compound & symmetry & case & expt. & functional & calculated band-gap energy [eV] \\
\hline
In$_{3}$Al$_{2}$GaP$_{6}$ & C2/m & - & - & hybrid DFT (HSE06) & 0.0 \\
Hf$_{2}$CN$_{4}$ & P$\bar{3}$m1 & - & - & vdW-DF-cx & 2.5 \\
AgPb$_{2}$Br$_{5}$ & C2/c & - & - & hybrid DFT (HSE06) & 3.0 \\
Bi$_{3}$SbO$_{2}$Se$_{4}$ & Cm & - & - & GW (G0W0@r2SCAN) & 1.5 \\
LaInF$_{6}$ & Fm$\bar{3}$m & - & - & DD-r2SCANH & 11.8 \\
As2SiO5 & Cmc21 & - & - & DFT (LDA) & 3.3 \\
Co$_{4}$ZrTaSi$_{4}$ & Cmmm & under biaxial strain of -0.8% in the (001) plane & - & hybrid DFT (HSE06) & 0.0 \\
TiVC$_{2}$ & R3m & - & - & WC & 0.0 \\
AlGa$_{2}$N$_{3}$ & Imm2 & - & AlGa2N3 (alloy, P63mc): band gap 4.09 eV (film, photoluminescence peak) & DFT-PBEsol & 2.4 \\
Ti$_{2}$PdNi$_{3}$Al$_{2}$ & P$\bar{4}$m2 & under +3% shear between [001] and [100] & - & HSEsol+SOC & 0.0 \\
Na$_{2}$BF$_{5}$ & I4$_{1}$/amd & - & - & evGW0@r2SCAN & 12.0 \\
Ag$_{2}$Te$_{2}$S & C2/m & - & - & HISS+SOC & 0.0 \\